DFT results

Task: estimate the HSE06 result for Cd₂MgS₂Se (No. 44) (at p = 2 GPa).
Answer: V/N 25 A^3/atom

Task: estimate the HSE12 result for SnNi₄La (No. 65).
Answer: V/N 16 A^3/atom

Task: estimate the LDA result for In3O4I (P4/mmm).
Answer: V/N 16 A^3/atom

Q: What does PET-OMAD-S (machine-learned potential) give for CaIn2Zn3 (P4/mmm)?
A: The V/N is 21 A^3/atom.

Experiment gives Al (Fm-3m) a volume of 16.60 Å³/atom (diffraction).
Q: What does WC give for hcp aluminum?
A: The V/N is 16 A^3/atom.

Q: What does HSE06 give for V3InO6 (R3)?
A: The V/N is 11 A^3/atom.

When NaNbO3 (Pbcm) is measured, the volume is 11.92 Å³/atom (diffraction).
Q: What does PET-OMat-S (machine-learned potential) give for NaNbO3 (P4mm)?
A: The V/N is 13 A^3/atom.

Q: What does r2SCAN give for Cu2GaBTe4 (I-4) (-1% uniaxial strain along [100])?
A: The V/N is 24 A^3/atom.

Task: estimate the r2SCAN+D3(BJ)-ATM result for Ca4Cd4Si3Ge (I4mm).
Answer: V/N 23 A^3/atom

When unstrained LiNbO3 (R3c) is measured, the volume is 10.62 Å³/atom (diffraction).
Task: estimate the PET-OMat-S (machine-learned potential) result for trigonal LN ((11-20) biaxial strain, ε = +1%).
Answer: V/N 11 A^3/atom

Task: estimate the SevenNet-l3i5 (machine-learned potential) result for ordered Ge₀.₅Sn₀.₅S₀.₇₅Se₀.₂₅ (No. 8).
Answer: V/N 24 A^3/atom

Task: estimate the r2SCAN result for Hg₂SrGe₂ (No. 139).
Answer: V/N 25 A^3/atom

Q: What does AM05 give for BiTeF (P63mc) (+2% biaxial strain in the (0001) plane)?
A: The V/N is 28 A^3/atom.

Task: estimate the r2SCAN+D3(BJ) result for LaKGe₂O₆ (No. 44).
Answer: V/N 11 A^3/atom

Task: estimate the PBEsol result for ordered Ga₁.₅Al₀.₅Se₀.₅S₂.₅ (No. 8).
Answer: V/N 22 A^3/atom

Task: estimate the LDA result for LaAg₂Ca (No. 225).
Answer: V/N 24 A^3/atom

Q: What does HSE12s give for PdTa₂ (No. 139)?
A: The V/N is 17 A^3/atom.

Task: estimate the r2SCAN+rVV10 result for BiInNi₂Ti₂ (No. 122).
Answer: V/N 18 A^3/atom

Q: What does SOGGA give for SnB₂TiO₆ (No. 148)?
A: The V/N is 11 A^3/atom.

Task: estimate the N12 result for Cd₃BeTe₄ (No. 121).
Answer: V/N 31 A^3/atom

Task: estimate the MS-B86bl result for PdAuSb (No. 216).
Answer: V/N 21 A^3/atom

Q: What does HSE06 give for cristobalite-type PNO (No. 24) ((010) biaxial strain, ε = -1%)?
A: The V/N is 12 A^3/atom.

Task: estimate the mBEEF result for ordered SrIrSn₀.₅Si₀.₅ (No. 99) (remark: doubtful: it relaxed to a cell whose proportions differ from the given one's by over 8%).
Answer: V/N 26 A^3/atom

Q: What does LDA give for ordered In₀.₂₅Ga₀.₇₅P₀.₅As₀.₅ (No. 156)?
A: The V/N is 22 A^3/atom.

Q: What does HSE12+SOC give for CuAgHf (No. 129)?
A: The V/N is 17 A^3/atom.

Task: estimate the r2SCAN result for AgPS (Pnma) (+2.4% biaxial strain in the (001) plane).
Answer: V/N 21 A^3/atom

Q: What does PBEsol0 give for RhNaTe₂ (No. 166)?
A: The V/N is 25 A^3/atom.

Task: estimate the PBEsol result for IrSrO₃ (No. 74).
Answer: V/N 12 A^3/atom

Q: What does HSE06 give for SrIn5 (P6/mmm)?
A: The V/N is 28 A^3/atom.

Task: estimate the SevenNet-l3i5 (machine-learned potential) result for TaNb3Ni2 (Fmm2).
Answer: V/N 16 A^3/atom

Task: estimate the r2SCAN+D3(BJ) result for magnesium gallium selenide (No. 166).
Answer: V/N 24 A^3/atom

Task: estimate the PET-MAD-S 1.6 (machine-learned potential) result for Sr3Hf3Sb2P4 (P-1).
Answer: V/N 25 A^3/atom